With r2SCAN, against HSE06's band edges, we obtain for the point defect Al_Si in high-temperature BaSiO3 a defect's donor level, below the conduction-band bottom of 5.58 eV.
With r2SCAN+rVV10, we obtain for full-Heusler MgPd2Sb an energy of formation of -0.59 eV/atom.
With the study of doping limits (r2SCAN+rVV10, against HSE06's band edges), we obtain for C4O2N10 [P21/c] a n-type doping limit below the conduction-band bottom of 1.61 eV.
With DFT (r2SCAN), we obtain for a (30-31)-oriented surface of PrPt5 [P6/mmm] a surface energy of 1.71 J/m2.
Calculations on La4Ni3O8 [I4/mmm] with r2SCAN+U yield a volume of 13.9 Å³/atom. When it is measured, the volume is 13.72 Å³/atom (diffraction).
With DFT (r2SCAN), we obtain for TbLu [P-6m2] a density of 8.85 g/cm³, an energy above competing phases of 15 meV/atom and a states at Fermi level of 0.86 per eV per atom.
With a fit to the RPA's screening (on r2SCAN's bands), we obtain for SrGeO3 [Pm-3m] an inverse range of the screening of 1.50 Å⁻¹.
Calculations on La3MnGaSe7 [P63] with hybrid DFT (HSE06) yield a calculated least direct gap of 2.83 eV and a calculated band gap with spin-orbit coupling of 2.60 eV.
Calculations on hexagonal perovskite Ba5Nb4O15 with the study of doping limits (r2SCAN, against HSE06's band edges) yield a n-type doping limit below the conduction-band bottom of -0.06 eV and a p-type doping limit above the valence-band top of 1.41 eV.
With DFT (r2SCAN), we obtain for Sc3CoRu2 [Cmmm] a bulk modulus of 130 GPa.
With DFT (r2SCAN), we obtain for Zr27PTe26 [P-6m2] a bulk modulus of 101 GPa.
Calculations on the point defect V_Ti (q = 0) in orthorhombic perovskite CaTiO3 with DFT (r2SCAN) yield a change of the net moment by a vacancy of 0.00 μB.
With hybrid DFT (HSE06), we obtain for MgCdSi2P4 [I-4] a calculated least direct gap of 2.09 eV.
With r2SCAN+rVV10, we obtain for PbGa2Te4 [Cccm] a net moment of 0.00 μB/atom.
Calculations on CaGeO3 wollastonite [P-1] with derived from HSE06, and from the study of self-trapping (r2SCAN, with the carrier's self-interaction removed), with any spin-orbit correction yield a calculated band gap, with any spin-orbit shift, less the depth of the self-trapped hole's level of 3.39 eV.
With DFT (r2SCAN), we obtain for a (111)-oriented surface of Sr4Zr3O10 [Fmm2] a surface energy of 1.13 J/m2.
Calculations on Th3P4-type Th3Sb4 with r2SCAN+rVV10 yield a density of 9.39 g/cm³, an energy above competing phases of -95 meV/atom and a cohesive energy of 5.44 eV/atom.
Calculations on AgTa3O8 [Ibam] with DFT (r2SCAN) yield an electronic permittivity by r2SCAN of 5.76.
With DFT (r2SCAN), we obtain for SrMnN2 [P21/c] an energy of formation of -0.81 eV/atom.
Calculations on the point defect B_Si in orthorhombic antiperovskite Ba3SiO with the study of a defect (r2SCAN+rVV10, against HSE06's band edges) yield a defect's formation energy in mid-gap, under the growth that favours it of 2.05 eV and a defect's formation energy in mid-gap on its cheapest site, under the growth that favours it of 2.05 eV.
Calculations on Sc2Rh5Sb [Pbam] with DFT (r2SCAN) yield a shear modulus of 88 GPa and a Young's modulus of 228 GPa.
With DFT (r2SCAN), we obtain for Gd7Sc8VO16 [R-3m] (remark: the magnetic order is undecided) a net moment of 0.13 μB/atom.
Calculations on MnAlSi [I4mm] with DFT (r2SCAN) yield a shear modulus of 154 GPa and a Young's modulus of 363 GPa.
With r2SCAN+rVV10, we obtain for a (110)-oriented surface of Sc2RuAg [Fm-3m] a work function of 3.95 eV.